DFT results

Compound & Space group & Case & Method & Remark & Cell volume per atom [Å^3/atom] & observed \\
\hline
SmSF & P4/nmm & at 16 GPa & PBEsol & - & 14.9 & SmSF (P4/nmm) at ambient pressure: volume = 17.29 Å³/atom (diffraction) \\
CrNbO₃ & #167 & - & PBEsol & - & 11.4 & - \\
Ba₂SrCaP₂O & #63 & - & AM05 & - & 26.6 & - \\
TaSn₂PtS₈ & #10 & - & r2SCAN+rVV10 & - & 21.5 & - \\
NpMn₂ & #227 & - & PET-OMat-S (machine-learned potential) & - & 14.4 & - \\
RhNiAl2 & Fm-3m & - & r2SCAN & - & 12.6 & - \\
NaLiGeTeO6 & R3 & -1% biaxial strain in the (0001) plane & PBEsol & - & 11.6 & - \\
SrCuCd₂F₈ & #65 & - & PBEsol & - & 15.3 & - \\
CClP & #107 & - & MACE-MPA-0+D3(BJ) (machine-learned potential) & - & 35.0 & - \\
CoNi5Si3 & Amm2 & - & r2SCAN & - & 10.6 & - \\
VFeCoGe & #99 & - & PBEsol & - & 11.6 & - \\
TiSiSe & #129 & - & PBEsol & - & 15.8 & - \\
TiFe₄In & #216 & under biaxial strain of +1.6% in the (111) plane & r2SCAN & doubtful & 14.1 & - \\
Cr₃Sn & #223 & - & MACE-MPA-0 (machine-learned potential) & - & 13.8 & - \\
Ba₂MnMoO₆ & #123 & - & PBEsol & doubtful & 12.5 & Ba2MnMoO6 (Fm-3m): volume = 13.62 Å³/atom (diffraction) \\
CaPdP & P63/mmc & - & vdW-DF-cx & - & 19.7 & - \\